At the PBE level, orthorhombic O$_{4}$SiSn (Cmmm, No. 65) shows a volume per atom of 10 Å³ per atom.
At the PBE+U level, monoclinic Mn$_{2}$Na$_{3}$O$_{6}$Sb (C2/m, No. 12) shows an enthalpy of formation of -2.0 eV/atom.
According to PBEsol, monoclinic Hf-V-Mo compound HfVMo$_{2}$ (P2/m, No. 10) has a density ρ of 11.02 g/cm³, an average nearest-neighbor distance of 2.658 angstrom, an a of 2.851 angstrom, a cell length b of 4.308 angstrom, a lattice parameter c of 5.244 angstrom and a conventional unit-cell parameter β of 99.61 deg.
At the PBE level, monoclinic selenium (C2/m, No. 12) (2 GPa) shows a mean Fermi velocity ⟨v$_{F}$⟩ of 5.746 10⁵ m/s.
According to PBE0@PBE, Rh2O3(II)-type indium oxide ((001)-plane biaxial strain: +0.5%) has a calculated band gap E$_{g}$ of 3.1 eV. As measured, unstrained In2O3 (bixbyite, Ia-3) has a band gap of 2.75 eV (indirect).
At the rev-vdW-DF2 level, Mo3VS2Te6 (Pmm2) (-3% biaxial strain in the (010) plane) shows an a of 3.348 angstrom, a cell length b of 14.15 angstrom, a lattice parameter c of 5.790 angstrom, a density ρ of 7.073 g/cm³, an average nearest-neighbor distance of 2.591 angstrom and a minimum first-shell coordination distance d$_{min}$ of Te of 2.643 angstrom.
According to PBEsol, tetragonal Fe-Pt-Ni compound Fe$_{2}$Pt$_{3}$Ni$_{3}$ (P4mm, No. 99) ((001)-plane biaxial strain: +0.75%) has a magnetic moment of 1.1 μ_B/atom.
At the rev-vdW-DF2 level, WMo3SeTe7 (P3m1) shows an enthalpy of formation of -0.2 eV/atom.
At the LDA level, orthorhombic C$_{3}$GeSi$_{4}$ (Amm2, No. 38) (uniaxially strained by +1% along [001]) shows a calculated band gap E$_{g}$ of 0.0 eV.
At the PBE level, B2 MgSc (Pm-3m, No. 221) shows a density of states N(E) averaged over approximately E$_{F}$ ± 0.2 eV of 1.228 states/eV per atom and a mean Fermi velocity ⟨v$_{F}$⟩ of 3.245 10⁵ m/s.
At the r²SCAN level, Rb2PbCdCl6 (P4/mmm) (remark: doubtful: it includes the strain energy of another functional's geometry) shows an enthalpy of formation of -1.7 eV/atom.
According to vdW-DF-C09, trigonal magnesium bismuthide (remark: without LO-TO splitting) has a highest optical phonon frequency at Γ of 232 cm⁻¹.
At the PW91 level, tetragonal AsIn$_{4}$P$_{2}$Sb (P-4m2, No. 115) (+1.5% biaxial strain in (001), no Poisson relaxation) shows a total energy per atom referenced to zero strain of 3.593 meV/atom and a mean in-plane stress (negative in compression) of 1.591 GPa.
At the rev-vdW-DF2 level, rhombohedral C$_{6}$GeSi$_{3}$ (R3m, No. 160) (1.5 GPa) shows an a of 2.808 angstrom, a lattice parameter c of 44.13 angstrom, a density ρ of 3.786 g/cm³, an average nearest-neighbor distance of 1.741 angstrom, a minimum first-shell coordination distance d$_{min}$ of Si of 1.815 angstrom and a maximum first-shell Si–neighbour separation r$_{max}$ of 2.379 angstrom.
At the r²SCAN+D3(BJ) level, trigonal S$_{3}$TeZn$_{4}$ (P3m1, No. 156) shows a shear modulus (VRH average) of 32.54 GPa, a modulus of elasticity (Hill average) of 84.75 GPa, a c$_{11}$ of 117.4 GPa, a c$_{12}$ of 51.64 GPa and a c$_{13}$ of 40.52 GPa.
According to GFN1-xTB (tight binding), rhombohedral germanium carbide (R-3m, No. 166) (4.5 GPa) (remark: doubtful: it relaxed to a cell whose proportions differ from the given one's by over 8%) has a reciprocal of the direction-averaged inverse hole effective mass of 0.863 m_e.
At the PBE level, cubic lithium oxide (Fm-3m, No. 225) (remark: doubtful) shows a reciprocal of the direction-averaged inverse hole effective mass of 1.370 m_e.
According to PBE, rhombohedral Ge$_{2}$STe (R3m, No. 160) has a calculated smallest direct gap of 0.673 eV.
At the PBE+D3(BJ) level, rhombohedral GaInSeTe (R3m, No. 160) shows a CBM effective mass of 0.07 m_e.
At the PBEsol level, tetragonal BaAl$_{2}$HfO$_{6}$ (barium aluminum hafnium oxide) (P4/mmm, No. 123) shows a CBM effective mass of 0.53 m_e.
According to BLYP, orthorhombic Ca$_{2}$ZrSnO$_{6}$ (calcium zirconium tin oxide) (Amm2, No. 38) has a volume per atom of 16 Å³ per atom.
According to EAM (force field), silver has a shear modulus (VRH average) of 29.87 GPa, a modulus of elasticity (Hill average) of 81.78 GPa, a c$_{11}$ of 124.8 GPa, a c$_{12}$ of 93.82 GPa, a c$_{44}$ of 46.28 GPa and a Voigt-Reuss-Hill Poisson ratio ν$_{VRH}$ of 0.369. Measurements on it find a shear modulus of 29 GPa (polycrystal, cast block, average over directions, torsion), a Young's modulus of 80 GPa (bulk), a C11 of 119 GPa (single crystal), a C12 of 89.4 GPa (single crystal), a C44 of 43.7 GPa (single crystal) and a Poisson's ratio of 0.367 (fcc).
According to PBE, V3PtZn8 (P4/mmm) (remark: not the ground state; doubtful) has a magnetic moment of 0.0 μ_B/atom.
According to PBE, FeSn (P6/mmm) (on the lattice of FeGe) has a magnetic moment of 0.6 μ_B/atom.
According to AM05, cubic perovskite rubidium cadmium fluoride has a calculated band gap E$_{g}$ of 3.2 eV.
At the r²SCAN level, C3Si (P-4m2) shows a θ$_{D}$ from elastic constants of 1493 K.
At the PBEsol level, rhombohedral CHfSiTa (R3m, No. 160) (10 GPa) shows a density of states N(E) averaged over approximately E$_{F}$ ± 0.2 eV of 0.544 states/eV per atom and a mean Fermi velocity ⟨v$_{F}$⟩ of 4.649 10⁵ m/s.
At the PBE+D3(BJ) level, trigonal MoS$_{3}$TeW (P3m1, No. 156) ((0001)-plane biaxial strain: -3%) shows a min. optical phonon freq. at Γ (imag. as negative) of 36.40 cm⁻¹.
According to PBE, LaCuOSe (P4/nmm) (-2% biaxial strain in the (001) plane) has an a of 3.993 angstrom, a lattice parameter c of 9.055 angstrom, a density ρ of 6.842 g/cm³, an average nearest-neighbor distance of 2.443 angstrom, a minimum first-shell coordination distance d$_{min}$ of Se of 2.519 angstrom and a maximum first-shell Se–neighbour separation r$_{max}$ of 2.519 angstrom. When unstrained LaCuOSe (P4/nmm) is measured, a = 4.067, c = 8.797 Å (powder, X-ray diffraction).
According to LAK, orthorhombic Mn-Fe-Pt compound Mn$_{2}$FePt$_{3}$ (Pmmm, No. 47) (remark: not the ground state) has a magnetic moment of 2.1 μ_B/atom.
At the PBEsol level, orthorhombic GeO$_{6}$Si$_{2}$ (C222, No. 21) ((010)-plane biaxial strain: -2%) shows a total energy per atom referenced to zero strain of 6.578 meV/atom and a mean in-plane stress (negative in compression) of -3.512 GPa.
According to mBJ, rutile iron(II) fluoride (P4$_{2}$/mnm, No. 136) has a CBM effective mass of 3.07 m_e.